DFT results

zinc-blende ZnSe in #216 (ε_biax = +1.5% in the (001) plane, all other strains zero) was studied in r2SCAN+D3(BJ), where its theoretical energy gap equals 1.77 eV. As measured, unstrained ZnSe (F-43m) has a band gap of 2.67 eV (300 K, direct). wurtzite BeO in P63mc was studied in PBEsol, where its theoretical energy gap equals 7.47 eV. In the lab, it shows a band gap of 10.6 eV (wurtzite). zinc-blende cadmium(II) telluride was studied in GW (G₀W₀@PBEsol), where its theoretical energy gap equals 1.32 eV. In experiments on it, the band gap is 1.45 eV (bulk). Within HSE06@PBE, wurtzite aluminium nitride in #186 is found to have a theoretical energy gap of 5.52 eV. As measured, it has a band gap of 6.2 eV (2H, direct). tantalum vanadium tungsten carbide (TaVWC2) in #160 was studied in r²SCAN, where its theoretical energy gap equals 0.00 eV. Within GW (G₀W₀@PBE), rock-salt rubidium bromide is found to have a theoretical energy gap of 6.78 eV. Measurements on it find a band gap of 7.2 eV. strontium zinc arsenide (SrZn2As2) in #164 was studied in HSE06@PBE, where its theoretical energy gap equals 1.10 eV. ZnO in F-43m (at 8 GPa) was studied in PBE, where its theoretical energy gap equals 0.76 eV. Experiment gives ZnO (zinc blende, F-43m) at ambient pressure a band gap of 3.27 eV. gallium aluminum nitride (GaAl3N4) in #115 (uniaxial strain ε = +2% along [001]) was studied in HSE06@PBE, where its theoretical energy gap equals 4.46 eV. When Al0.75Ga0.25N (alloy, wurtzite, P63mc) is measured, the band gap is 5.25 eV (film, 300 K, deep-UV photoluminescence). berndtite (stannic sulfide) in #164 was studied in HSE06@PBE, where its theoretical energy gap equals 2.04 eV. Experimentally, SnS2 (P-3m1) has a band gap of 2.1 eV (n-type). PbF2 in Fm-3m was studied in GW (G₀W₀@PBEsol), where its theoretical energy gap equals 6.28 eV. Experiment gives PbF2 (Fm-3m) a band gap of 5.0 eV (CaF2 type, approximate). BN in F-43m was studied in LDA, where its theoretical energy gap equals 4.43 eV. When BN (F-43m) is measured, the band gap is 6.17 eV (cubic, single crystal, indirect, derived from free exciton emission, cathodoluminescence). Within r²SCAN, WMoGe4 in P4/mmm is found to have a theoretical energy gap of 0.00 eV. Within r2SCAN+SOC, fluorite-type lutetium dihydride in #225 is found to have a theoretical energy gap of 0.00 eV. In the lab, it shows a band gap of 0 eV (a metal, no gap). Within r2SCAN+D3(BJ), Al4PAs3 in #121 is found to have a theoretical energy gap of 1.70 eV. NbAl2 intermetallic in #191 was studied in PBEsol, where its theoretical energy gap equals 0.00 eV. Within r²SCAN, WRuCuAl5 intermetallic in #123 is found to have a theoretical energy gap of 0.00 eV. B1 sodium fluoride was studied in HSE06@PBE, where its theoretical energy gap equals 8.44 eV. As measured, it has a band gap of 11.5 eV. Within revPBE, alpha-germanium(II) telluride is found to have a theoretical energy gap of 0.40 eV. In the lab, GeTe (R3m) shows a band gap of 0.6 eV (distorted rock salt). calcium zinc nitride (Ca2ZnN2) in #139 was studied in HSE06@PBE, where its theoretical energy gap equals 1.82 eV. As measured, it has a band gap of 1.6 eV (crystalline Ca2ZnN2, powder). NaCl-type thallium monoiodide was studied in LDA, where its theoretical energy gap equals 1.55 eV. Experimentally, TlI (Cmcm) has a band gap of 2.8 eV. Within r2SCAN+D3(BJ), wurtzite indium mononitride in #186 (under 10 GPa pressure) is found to have a theoretical energy gap of 0.30 eV. Measurements on InN (wurtzite, P63mc) at ambient pressure find a band gap of 0.69 eV (298 K). calcite-type aluminium orthoborate was studied in GW (G₀W₀@PBEsol), where its theoretical energy gap equals 8.57 eV. Within HSE06@PBE, RbYS2 in R-3m is found to have a theoretical energy gap of 3.31 eV. Experimentally, RbYS2 (R-3m) has a band gap of 4.04 eV (doped, band edge in photoluminescence excitation). Within MS2, YRh3Al in Pm-3m is found to have a theoretical energy gap of 0.00 eV. Within rev-vdW-DF2, BP in P-6m2 is found to have a theoretical energy gap of 0.64 eV. Experimentally, BP (zinc blende, F-43m) has a band gap of 2.0 eV. marcasite FeS2 in Pnnm (at 5 GPa) was studied in PBE0 (remark: doubtful: the step to a band edge, which was taken from another method's bands, may not hold here), where its theoretical energy gap equals 2.83 eV. rhombohedral potassium metaniobate was studied in HSE06@PBE, where its theoretical energy gap equals 3.99 eV. Within HSE03, hafnium tin sulfide (HfSnS4) in #82 is found to have a theoretical energy gap of 2.29 eV. Within HSE06@PBE, potassium zinc arsenide (K4ZnAs2) in #166 (biaxially strained by +2% in the (0001) plane) is found to have a theoretical energy gap of 1.31 eV. Within r2SCAN0, scandium yttrium nitride (ScYN2) in #160 is found to have a theoretical energy gap of 4.33 eV. CdZnSe2 in P-4m2 was studied in PBEsol, where its theoretical energy gap equals 0.72 eV. In experiments on CdZnSe2 (alloy, F-43m), the band gap is 2.1 eV (experimental value quoted from Adachi's 2009 compilation).